Simulation summary

- WMnFeAl in F-43m, +1% biaxial strain in the (001) plane: HSE06 (remark: without LO-TO splitting) top zone-centre optical mode 366 cm⁻¹
- YGaAl2N4 in P-42m: PBEsol (remark: without LO-TO splitting) top zone-centre optical mode 694 cm⁻¹
- ordered Si0.5Ge0.125Sn0.375 in Pmm2, at 0.5 GPa: HSE06 (remark: without LO-TO splitting) top zone-centre optical mode 446 cm⁻¹
- GaCl2Br in C2/m, at 4.5 GPa: r²SCAN+D3(BJ) (remark: without LO-TO splitting) top zone-centre optical mode 453 cm⁻¹
- Zr4CuGaC2 in P-6m2: SevenNet-0 (machine-learned potential) (remark: without LO-TO splitting) top zone-centre optical mode 494 cm⁻¹
- CsPbCO3F in P-6m2: PBEsol0 (remark: without LO-TO splitting) top zone-centre optical mode 1493 cm⁻¹ [lab value: highest zone-centre phonon = 1407 cm⁻¹ (vibrational spectroscopy)]
- PbFe2I6 in C2/m: r²SCAN+rVV10 (remark: without LO-TO splitting) top zone-centre optical mode 166 cm⁻¹
- RbMg4P2As in P4/mmm, +3.6% uniaxial strain along [100]: HSE06 (remark: without LO-TO splitting) top zone-centre optical mode 360 cm⁻¹